We ran r2SCAN meta-GGA on TaPt<sub>2</sub>Cu<sub>2</sub> [C2/m, No. 12] and found that its elastic stiffness constant C<sub>11</sub> is 357 GPa, its elastic stiffness constant C<sub>12</sub> is 206 GPa, its elastic stiffness constant C<sub>13</sub> is 160 GPa, its elastic stiffness constant C<sub>22</sub> is 298 GPa, its elastic stiffness constant C<sub>23</sub> is 196 GPa and its elastic stiffness constant C<sub>33</sub> is 308 GPa.

We ran r2SCAN+rVV10 on Cs<sub>6</sub>ICl<sub>5</sub> [C2/m, No. 12] and found that its volume per atom is 43.8 Å3/atom.

We ran r2SCAN+rVV10 on Ta<sub>5</sub>S<sub>8</sub> [C2/m, No. 12] and found that its Bader partial charge averaged over Ta sites is 1.64 e and its Bader partial charge averaged over S sites is -1.03 e.

We ran r2SCAN+U on inverse spinel NiGa<sub>2</sub>O<sub>4</sub> [Imma, No. 74] and found that its energy above the ground-state hull is 97 meV atom⁻¹ and its mass density is 6.01 g cm⁻³.

We ran r2SCAN meta-GGA on FeRhAu2 [P4mm] and found that its orbital-resolved DOS at E<sub>F</sub> for Fe 3d (eV⁻¹ per Fe atom) is 0.51, its orbital-resolved DOS at E<sub>F</sub> for Rh 4d (eV⁻¹ per Rh atom) is 0.53 and its orbital-resolved DOS at E<sub>F</sub> for Au 5d (eV⁻¹ per Au atom) is 0.11.

We ran r2SCAN meta-GGA on AgRuCl<sub>6</sub> [R-3, No. 148] and found that its energy above the ground-state hull is 0.0 meV atom⁻¹, its cohesive energy per atom is 2.78 eV per atom and its mass density is 3.75 g cm⁻³.

We ran r2SCAN+U on NiFeTa<sub>4</sub>O<sub>12</sub> [Cmmm, No. 65] and found that its electron band mass is 1.80 m0.

When MgZnGeO4 [P4122] is calculated with r2SCAN meta-GGA, the G-modulus is 87.6 GPa, the E-modulus is 226 GPa, the Poisson coefficient is 0.29, the mass density is 5.24 g cm⁻³, the bulk modulus is 179 GPa and the universal anisotropic index is 0.62.

We ran r2SCAN + spin-orbit coupling on Ag(NH<sub>3</sub>)<sub>2</sub>F·2NH<sub>3</sub> [Pnna, No. 52] and found that its valence-band spin splitting is 0.00 meV, its linear-in-k valence-band spin-splitting parameter is 0.00 eV Å, its conduction-electron spin splitting is 0.00 meV and its conduction band spin splitting parameter α<sub>c</sub> is 0.00 eV Å.

We ran r2SCAN meta-GGA on BaPuV2O8 (barium plutonium vanadium oxide) [C2/m, no. 12] and found that its valence-band effective DOS at 300 K is 7.9e+20 cm^-3, its spacing between the uppermost valence band and the next one of like spin is 0.17 eV and its energy spacing ΔE between the α- and β-spin valence-band tops is 1.25 eV.

When ScNi4Al3 [R-3m] is calculated with r2SCAN meta-GGA, the Sc 3d orbital occupancy per atom is 2.0, the scandium 3d band centre (filled states only, Fermi level at zero) is -2.80 eV, the Ni 3d orbital occupancy per atom is 8.9, the nickel 3d band centre (filled states only, Fermi level at zero) is -2.32 eV, the Al 3p orbital occupancy per atom is 2.5 and the aluminum 3p band centre (filled states only, Fermi level at zero) is -4.04 eV.

When Hf<sub>3</sub>V<sub>8</sub>Mo [R3m, No. 160] is calculated with r2SCAN meta-GGA, the orbital-resolved DOS at E<sub>F</sub> for Hf 5d (eV⁻¹ per Hf atom) is 1.25, the orbital-resolved DOS at E<sub>F</sub> for V 3d (eV⁻¹ per V atom) is 1.29 and the orbital-resolved DOS at E<sub>F</sub> for Mo 4d (eV⁻¹ per Mo atom) is 0.66.

We ran HSE06 hybrid DFT on Li2PtO3 [C2/m] and found that its calculated direct gap E<sub>g</sub>^dir is 3.81 eV, its calculated band gap with SOC is 3.72 eV and its calculated direct band gap with SOC is 3.78 eV. In the lab, it shows a band gap of 2.3 eV (UV-visible reflectance).

We ran r2SCAN meta-GGA on YAu2Si [Pnma] and found that its E<sub>f</sub> is -0.75 eV per atom.

We ran r2SCAN meta-GGA on Rb<sub>2</sub>SnW<sub>3</sub>O<sub>12</sub> [C2, No. 5] and found that its energy spacing of the two uppermost valence bands is 0.01 eV.

When CaMg6VO8 [P4/mmm] is calculated with r2SCAN+U, the Ca-site V<sub>zz</sub> is 3.86 ×10²¹ V/m², the calcium electric field gradient (EFG) asymmetry parameter is 0.00, the unsigned quadrupole coupling constant (QCC) of Ca is 3.81 MHz, the highest NQR transition frequency for Ca is 0.816 MHz, the V-site V<sub>zz</sub> is 0.22 ×10²¹ V/m² and the vanadium electric field gradient (EFG) asymmetry parameter is 0.00.

We ran r2SCAN meta-GGA on V<sub>2</sub>Fe<sub>5</sub> [I4/mmm, No. 139] and found that its V 3d orbital occupancy per atom is 4.0, its vanadium 3d band centre (filled states only, Fermi level at zero) is -1.81 eV, its Fe 3d orbital occupancy per atom is 6.8 and its iron 3d band centre (filled states only, Fermi level at zero) is -2.41 eV.

When CoSnSb [F-43m, No. 216] is calculated with r2SCAN meta-GGA, the Bader partial charge averaged over Co sites is -0.36 e, the Bader partial charge averaged over Sn sites is 0.41 e and the Bader partial charge averaged over Sb sites is -0.05 e.

When RbCuAuCl<sub>6</sub> [P1, No. 1] is calculated with r2SCAN+U+rVV10, the first-neighbor distance r(Cu–Cl) is 2.20 Å, the first-neighbor distance r(Au–Cl) is 2.27 Å and the first-neighbor distance r(Rb–Cl) is 3.26 Å.

When Cu<sub>4</sub>Au [C2/m, No. 12] is calculated with r2SCAN meta-GGA, the Bader partial charge averaged over Cu sites is 0.11 e and the Bader partial charge averaged over Au sites is -0.46 e.

When Sc(IO<sub>3</sub>)<sub>3</sub> [R-3, No. 148] is calculated with r2SCAN + spin-orbit coupling, the valence-band spin splitting is 0.00 meV, the linear-in-k valence-band spin-splitting parameter is 0.00 eV Å, the conduction-electron spin splitting is 0.00 meV and the conduction band spin splitting parameter α<sub>c</sub> is 0.00 eV Å.

We ran r2SCAN meta-GGA on SrSn(IO3)6 [R-3] and found that its energy above the ground-state hull is 0.0 meV atom⁻¹, its cohesive energy per atom is 3.19 eV per atom, its mass density is 5.52 g cm⁻³ and its E<sub>form</sub> (SOC) is -0.725 eV per atom.

When ScNi4Au [F-43m] is calculated with r2SCAN meta-GGA, the unscreened Drude plasma energy is 3.35 eV, the energy of the lowest-lying plasmon is 10.82 eV, the quasi-static Q<sub>LSPR</sub> (−ε<sub>1</sub>/ε<sub>2</sub>) at 633 nm is 0.59, the α<sub>s</sub> (opaque sample) is 36 %, the light transmittance τ<sub>v</sub> of a 10 nm layer is 25 % and the mean interband ε″ (800–2500 nm) is 54.

We ran r2SCAN meta-GGA on RbPrCr<sub>2</sub>O<sub>8</sub> [P-3m1, No. 164] and found that its Rb-site V<sub>zz</sub> is -2.96 ×10²¹ V/m², its rubidium electric field gradient (EFG) asymmetry parameter is 0.00, its unsigned quadrupole coupling constant (QCC) of Rb is 9.56 MHz, its highest NQR transition frequency for Rb is 4.78 MHz, its Cr-site V<sub>zz</sub> is -0.76 ×10²¹ V/m² and its chromium electric field gradient (EFG) asymmetry parameter is 0.00.

We ran r2SCAN meta-GGA on Ca<sub>3</sub>Mg<sub>2</sub>In [Cmmm, No. 65] and found that its average atomic basin volume of calcium from Bader analysis is 17.2 Å3, its average atomic basin volume of magnesium from Bader analysis is 39.2 Å3 and its average atomic basin volume of indium from Bader analysis is 50.0 Å3.

When ZnV<sub>3</sub>O<sub>8</sub> [Iba2, No. 45] is calculated with HSE06 hybrid DFT, the max abs(m) in V atomic spheres is 0.71 μ_B.

When Ti<sub>6</sub>Al<sub>2</sub>O [Fm-3m, No. 225] is calculated with r2SCAN meta-GGA, the imaginary part of the interband dielectric function at 0.5 eV is 89, the imaginary part of the interband dielectric function at 0.75 eV is 66, the imaginary part of the interband dielectric function at 1 eV is 55, the imaginary part of the interband dielectric function at 1.25 eV is 26, the imaginary part of the interband dielectric function at 1.5 eV is 25 and the imaginary part of the interband dielectric function at 2 eV is 16.

When RbTl2UI6 (rubidium thallium uranium iodide) [R3, no. 146] is calculated with r2SCAN+U, the net magnetic moment μ is 0.30 Bohr magnetons per atom.

When LaInSnBi [Pmmm] is calculated with r2SCAN+rVV10, the density of states at the Fermi level with spin-orbit coupling is 0.45 per eV per atom.

When TiAl5 [Cmmm] is calculated with r2SCAN meta-GGA, the average atomic basin volume of titanium from Bader analysis is 12.2 Å3 and the average atomic basin volume of aluminum from Bader analysis is 16.5 Å3.

When Ti<sub>4</sub>Ir<sub>3</sub>Cu [Fmmm, No. 69] is calculated with r2SCAN meta-GGA, the ρλ product along the least favorable axis is 19.0 ×10⁻¹⁶ Ω m².

When BaWF5 [C2/c] is calculated with r2SCAN+U, the Ba-site V<sub>zz</sub> is -5.67 ×10²¹ V/m², the barium electric field gradient (EFG) asymmetry parameter is 0.60, the unsigned quadrupole coupling constant (QCC) of Ba is 32.3 MHz, the highest NQR transition frequency for Ba is 17.1 MHz, the W-site V<sub>zz</sub> is 24.3 ×10²¹ V/m² and the tungsten electric field gradient (EFG) asymmetry parameter is 0.89.